Computed values

Task: estimate the DFT-PBEsol result for Ca1 Co1 Sn1 [P4/nmm, tetragonal].
Answer: elastic constant C13 37.10 GPa, elastic constant C33 90.72 GPa, elastic constant C44 20.58 GPa, largest spin moment on one atom 0.575 μB, Poisson's ratio (Hill average) 0.279 and longitudinal speed of sound in a polycrystal 4.148 km/s

Q: What does PET-OMat-S (machine-learned potential) give for zinc-blende cadmium selenide ((110) in-plane biaxial strain of -3%)?
A: The lowest optical phonon at the zone centre (negative if imaginary) is 163.1 cm⁻¹.

Q: What does DFT-HSE06 give for In2Si2O7 [C2/m] (-1% uniaxial strain along [001])?
A: The lattice constant a is 6.651 Å, the lattice constant b is 8.678 Å, the lattice constant c is 4.668 Å, the density is 5.030 g/cm³, the mean distance to the nearest neighbour is 1.713 Å and the shortest distance from O to its first shell of neighbours is 1.609 Å.
Experimentally, In2Si2O7 (C2/m) has a = 6.626, b = 8.604, c = 4.707 Å (single crystal, 300 K, single-crystal X-ray diffraction, on the paper's own axes). Experimentally, unstrained In2Si2O7 (C2/m) has a density of 5112 kg/m³.

Task: estimate the DFT-HSE06 result for NiGe [Pm-3m].
Answer: density of states within about 0.4 eV of the Fermi level 0.356 states/eV per atom and highest zone-centre vibration of the computed cell 210.2 cm⁻¹

Task: estimate the MACE-MPA-0 (machine-learned potential) result for HfTaCd [P4/nmm] (remark: doubtful: it relaxed to a cell whose proportions differ from the given one's by over 8%).
Answer: bulk modulus 87 GPa

Task: estimate the DFT-PBEsol result for sodium disulfide [P-1, triclinic] (remark: without LO-TO splitting).
Answer: highest zone-center phonon 446 cm⁻¹
Experiment gives NaS (P63/mmc) a highest zone-centre phonon of 450 cm⁻¹ (powder, Raman).

Task: estimate the HSEsol result for K2 S1 Sb1 Sc1 Te3 [Pm, monoclinic] (-1.2% axial strain in the [001] direction).
Answer: calculated smallest direct gap 1.978 eV

Task: estimate the DFT-PBEsol result for beta-MoGe2 [I4/mmm] (-3.6% uniaxial strain along [100], other dimensions held).
Answer: density of states within about 0.2 eV of the Fermi level 0.260 states/eV per atom, mean Fermi velocity 4.217 10⁵ m/s, energy relative to the unstrained cell 21.53 meV/atom and uniaxial stress, positive in tension -13.38 GPa

Q: What does r2SCAN+D3(BJ) give for Cd3 S2 Te2 Zn1 [Cm, monoclinic] (remark: doubtful: it includes the strain energy of another functional's geometry)?
A: The formation energy is -0.65 eV per atom.

Task: estimate the SevenNet-l3i5 (machine-learned potential) result for Pb2 S3 Te1 Zn2 [R3m, rhombohedral] (remark: without LO-TO splitting).
Answer: highest zone-center phonon 277 cm⁻¹

Task: estimate the rVV10 result for F8 Mg1 O2 Ta1 V1 [Cm, monoclinic].
Answer: lowest optical phonon at the zone centre (negative if imaginary) 42.28 cm⁻¹

Task: estimate the DFT-r2SCAN result for Al3 Co1 Ge2 Sc3 [P-62m, hexagonal] ((10-10) in-plane biaxial strain of +1.5%).
Answer: volume 17.1 Å³ per atom

Task: estimate the SCAN+rVV10 result for O4 Ra3 S2 Sr3 [P-1, triclinic] (remark: doubtful: the cell and its end members may not have kept one structure).
Answer: energy of mixing from RaSrS2 and RaSrO2 in the R-3m structure 109.9 meV/atom

Task: estimate the DFT-r2SCAN result for Hg2 Pb4 S3 Se3 [C2/m, monoclinic].
Answer: lowest optical phonon at the zone centre (negative if imaginary) -66.74 cm⁻¹

Q: What does DFT-PBEsol give for Mo1 Si1 W2 [P42/mmc, tetragonal]?
A: The elastic constant C33 is 533.2 GPa, the elastic constant C44 is 126.0 GPa, the Poisson's ratio (Hill average) is 0.283, the longitudinal speed of sound in a polycrystal is 5.864 km/s, the transverse speed of sound in a polycrystal is 3.227 km/s and the elastic Debye temperature is 438.2 K.

Task: estimate the AM05 result for Ag8 Au2 In1 Sn1 [Cm, monoclinic] (remark: doubtful: it includes the strain energy of another functional's geometry).
Answer: formation energy -0.04 eV per atom